CrMn2Ni intermetallic (space group Fm-3m, cubic), ε_biax = +3.6% in the (001) plane by optPBE-vdW (remark: doubtful; without LO-TO splitting) => top zone-centre optical mode 251 cm⁻¹
NaAlPH (space group P6_3mc, hexagonal), under 2.5 GPa pressure by r2SCAN0 => theoretical bandgap 3.99 eV
Ta2CrFe intermetallic (space group Fm-3m, cubic) by WC => average DOS within approximately ±0.2 eV of the Fermi level 0.473 states/eV per atom, mean carrier speed at the Fermi energy 3.105 10⁵ m/s
Ca2AuPd (space group Fm-3m) by TPSS (remark: doubtful) => mean carrier speed at the Fermi energy 7.073 10⁵ m/s
NiFeSe2 (nickel iron selenide) (space group P-4m2, tetragonal) by r2SCAN+rVV10 (remark: not the ground state; doubtful) => formation enthalpy -0.29 eV per atom
Ti6InGaN2 (titanium indium gallium nitride) (space group Fm-3m, cubic) by DFT-PBEsol (remark: doubtful: the cell and its end members may not have kept one structure) => energy of mixing ΔE_mix (reference states: Ti3InN and Ti3GaN, both in space group Pm-3m) 7.618 meV atom⁻¹
Mg3Zn2Se5 (space group I-4m2), +2% uniaxial strain along [110] by TM => energy difference ΔE with respect to the unstrained lattice 0.951 meV atom⁻¹, uniaxial tensile stress (negative in compression) 0.674 GPa
SrZrSi2O7 (space group C2) by DFT-PBEsol => εs 12.4
SrGaB2O6 (space group R-3, rhombohedral), ε_biax = +1% in the (0001) plane by PET-OMat-S (machine-learned potential) => average volume per atom 11.8 A^3/atom
LaLu3O6 (space group Pmn21), +1% biaxial strain in the (100) plane by DFT-PBEsol => energy difference ΔE with respect to the unstrained lattice 2.174 meV atom⁻¹, mean biaxial stress (tension positive) 2.720 GPa
MgAl3 intermetallic (space group Fmmm, orthorhombic) by DFT-PBEsol => average DOS within approximately ±0.4 eV of the Fermi level 0.390 states/eV per atom, Γ-point frequency of the computational cell's topmost phonon branch 322.7 cm⁻¹
HfCoGe (space group P4/nmm) by DFT-r2SCAN (remark: without LO-TO splitting) => top zone-centre optical mode 295 cm⁻¹
Sn4STe3 (space group R-3m, rhombohedral) by PET-OMAD-S (machine-learned potential) => min. optical phonon freq. at Γ (imag. as negative) 25.31 cm⁻¹
AlB2P2As (space group Imm2, orthorhombic), under 7.5 GPa pressure by DFT-r2SCAN (remark: without LO-TO splitting) => top zone-centre optical mode 750 cm⁻¹
Pb3PO4F3 (space group P1) by HSE06+BSE => binding energy of the lowest zero-momentum exciton 0.741 eV, E_opt (first bright exciton) 4.449 eV, RI at 589 nm (incl. excitons) 2.011
MgCd2Zn4O7 (magnesium cadmium zinc oxide) (space group Cm, monoclinic), ε_biax = -1% in the (001) plane by TASK => theoretical bandgap 2.01 eV
Li2AgF3 (lithium silver fluoride) (space group Immm, orthorhombic) by DFT-HSE06 => theoretical lowest direct bandgap 4.542 eV
LaAu3Cu2 intermetallic (space group P6/mmm, hexagonal) by r2SCAN+rVV10 => formation enthalpy -0.38 eV per atom
Y4ZnSi3 (yttrium zinc silicide) (space group P4/mmm, tetragonal), cell parameters taken from Y4ZnGa3 by DFT-HSE06 => average DOS within approximately ±0.2 eV of the Fermi level 0.665 states/eV per atom
NaRhTe2 (space group R-3m) by DFT-PBEsol (remark: doubtful: the gap is so narrow that the bands may be inverted) => electron effective mass m* 0.18 mₑ
Li2CdSiTe4 (space group I-42m, tetragonal) by DFT (LDA) => directional harmonic mean hole mass ⟨1/mh*⟩⁻¹ 0.342 mₑ, arithmetic mean of the Voigt and Reuss shear moduli 10.71 GPa, Young's modulus (Voigt–Reuss–Hill average) 29.16 GPa, C11 49.63 GPa, C12 35.08 GPa
Ca2AuMg (space group P4/mmm) by MACE-MPA-0 (machine-learned potential) => min. optical phonon freq. at Γ (imag. as negative) 29.41 cm⁻¹
stannite Cu2HgSnSe4 (space group I-42m, tetragonal) by N12 => min. optical phonon freq. at Γ (imag. as negative) 39.67 cm⁻¹
Ba3S2Te (space group P-3m1, trigonal) by PET-OMAD-S (machine-learned potential) => bulk modulus 39 GPa
La2AgAuIn2Ga4 (space group C2, monoclinic) by DFT-PBEsol => average DOS within approximately ±0.4 eV of the Fermi level 0.319 states/eV per atom, arithmetic mean of the Voigt and Reuss shear moduli 34.53 GPa, Young's modulus (Voigt–Reuss–Hill average) 90.63 GPa, Γ-point frequency of the computational cell's topmost phonon branch 232.8 cm⁻¹, energy of mixing ΔE_mix (reference states: LaAuInGa2 and LaAgInGa2, both in space group Imm2) 1.333 meV atom⁻¹, Poisson's ratio (Voigt–Reuss–Hill average) 0.312
Cu3AsS4 (space group P-43m, cubic) by DFT-r2SCAN (remark: doubtful) => min. optical phonon freq. at Γ (imag. as negative) 79.00 cm⁻¹
VAu4 (space group C2/m) by DFT-r2SCAN => average DOS within approximately ±0.4 eV of the Fermi level 0.450 states/eV per atom, Γ-point frequency of the computational cell's topmost phonon branch 195.8 cm⁻¹, highest spin moment of any atom 2.444 μ_B [measured: VAu4 (I4/m): ordered moment = 1 μB (for V, pulsed-field magnetization)]
TiSi2C3 (space group I-4m2, tetragonal) by PBEsol on HSE06 bands with spin–orbit coupling (remark: doubtful) => directionally averaged hole mobility at room temperature 283.7 cm² V⁻¹ s⁻¹, in-plane (ab) hole mobility at room temperature 243.9 cm² V⁻¹ s⁻¹, c-axis hole mobility at room temperature 363.1 cm² V⁻¹ s⁻¹, μp (∥ stress, 300 K) 363.1 cm² V⁻¹ s⁻¹, 300 K mobility of holes averaged over directions perpendicular to the stress 243.9 cm² V⁻¹ s⁻¹
Ta2VCo2Cu intermetallic (space group C2/m, monoclinic) by DFT-HSE06 => average volume per atom 13.2 A^3/atom
Y2Si (yttrium silicide) (space group I4/mcm, tetragonal) by DFT-PBEsol => average volume per atom 24.6 A^3/atom
Li2InGaSe2Te2 (space group C2, monoclinic) by DFT-r2SCAN => formation enthalpy -0.90 eV per atom
AlInSb2 (aluminum indium antimonide) (space group P-4m2, tetragonal) by PET-MAD-S 1.6+D3(BJ) (machine-learned potential) => average volume per atom 31.6 A^3/atom